Formula; Space group; Case; experiment; Method; Remark; Result
Ti₄CrC₂N₃; #160; -; -; PBEsol; -; formation energy -1.28 eV per atom
RhB (rhodium monoboride); #194; -; -; PBEsol; -; lowest zone-center optical phonon frequency (negative if imaginary) 214.6 cm^-1
Al; Im-3m; -; Al (Fm-3m): band gap 0 eV (a metal, no gap); SCAN; -; calculated bandgap 0.00 eV
C₁₈H₁₀S₂; #14; -; -; GW (G0W0@r2SCAN); -; calculated lowest direct band-gap energy E_dir 3.985 eV
Se (selenium); #166; -; Se (P21/c): volume 29.25 Å³/atom (150 K, diffraction); PBEsol+D3(BJ); -; average volume per atom 23.3 Å3/atom
CaMgCu2P2; P-3m1; -; -; LDA; -; formation energy -0.71 eV per atom
LaYTa2O8; P2; -; -; HSE06; -; calculated lowest direct band-gap energy E_dir 5.835 eV
Ir₂Pt₃ intermetallic; #166; -; -; RPA@r2SCAN; -; formation energy 0.03 eV per atom
MoSiC2; P-4m2; at 7.5 GPa; -; r2SCAN; -; lowest zone-center optical phonon frequency (negative if imaginary) 206.5 cm^-1
Mn3N; P-6m2; -; -; PBEsol; -; average volume per atom 9.0 Å3/atom
MgHg₂SeTe₂; #71; -; -; r2SCAN; -; formation energy -0.38 eV per atom
TiMoS₂Se₂; #156; +3% uniaxial strain along [11-20]; -; GW (G0W0@PBE); -; calculated bandgap 0.00 eV
Ge6O; P-31m; -; -; HSE06; -; average volume per atom 17.3 Å3/atom
Hf8Ru3Au; P4/mmm; -; -; PET-OMat-S (machine-learned potential); -; "elastic constant C44 63.36 GPa; ν_H 0.308; longitudinal sound velocity v_l (polycrystalline) 4.046 km/s; transverse elastic wave velocity in the polycrystal 2.129 km/s; Θ_D (elastic) 265.1 K"
lithium barium silver arsenide (LiBa₂AgAs₂); #187; -; -; PBEsol; -; harmonic average of the effective mass of holes over crystal directions 0.091 m₀
C₃H₉ClSi; #11; -; -; HSE06+D3; -; calculated lowest direct band-gap energy E_dir 7.242 eV
C₂H₂N₂S; #62; at 8 GPa; -; PBE0; -; calculated lowest direct band-gap energy E_dir 3.597 eV
vanadium chromium ruthenium nitride (V₂CrRuN₄); #156; -3.6% uniaxial strain along [1-100], other dimensions held; -; r2SCAN-L; -; density of states within about 0.2 eV of the Fermi energy 0.594 states/eV per atom
ScAgO2; P63/mmc; on the lattice of LuAgO2; -; HSE06; -; compression modulus 75 GPa
magnesium cadmium mercury telluride (Mg₂Cd₂HgTe₅); #8; -1% biaxial strain in the (001) plane; -; TPSS; -; calculated lowest direct band-gap energy E_dir 1.135 eV
calcium cadmium oxide (Ca₃CdO₄); #47; -; -; evGW0@r2SCAN; -; "calculated lowest direct band-gap energy E_dir 4.627 eV; median of the optical transition energies 10.53 eV"
Pu (plutonium); #70; +1.2% biaxial strain in the (010) plane; unstrained Pu (P21/m): volume 20.03 Å³/atom (diffraction); MACE-MPA-0 (machine-learned potential); -; average volume per atom 17.8 Å3/atom
beryllium zinc telluride (BeZn₃Te₄); #115; -; -; PBEsol; -; calculated lowest direct band-gap energy E_dir 1.654 eV
Nb₂MoSe₄Te₂; #187; -; -; r2SCAN+rVV10; -; "volumetric mass density 6.563 g/cm³; mean nearest-neighbour (NN) spacing 2.643 Å; a-axis lattice constant 3.489 Å; lattice parameter c 20.47 Å; average distance from the Nb site to its 6 nearest neighbors 2.608 Å"
Al₄GeSb₂Se; #121; on the lattice of Ga4GeSb2Se; -; PBEsol; -; compression modulus 58 GPa
Co₂Ag₂Cu₃ intermetallic; #107; -; -; r2SCAN; doubtful; "density of states within about 0.2 eV of the Fermi energy 0.500 states/eV per atom; spin polarisation near the Fermi level -48.01 %"
Hg₃ZnS₂Te₂; #156; +2.4% biaxial strain in the (0001) plane, other dimensions held; -; PBEsol; -; "elastic strain energy 10.34 meV per atom; direction-averaged in-plane stress σ_ip (positive for tension) 2.400 GPa"
cubic barium plumbate; #221; -; BaPbO3 (C2/m): volume 15.47 Å³/atom (diffraction); SevenNet-0 (machine-learned potential); -; average volume per atom 16.6 Å3/atom
Bi2O2Se; I4/mmm; -0.8% uniaxial strain along [100]; unstrained Bi2O2Se (I4/mmm): electron mass 0.13 m_e (in the basal plane, Shubnikov-de Haas oscillations); HSE06; -; electron effective mass m* 0.19 m₀
AlSeF; P-1; -; -; HSE06+D3(BJ); -; calculated lowest direct band-gap energy E_dir 4.266 eV
rubidium silver cadmium sulfide (RbAgCdS₂); #13; -; -; PBEsol; -; average volume per atom 26.2 Å3/atom
Y₂PN₂; #139; -; -; BEEF-vdW; -; density of states within about 0.2 eV of the Fermi energy 0.472 states/eV per atom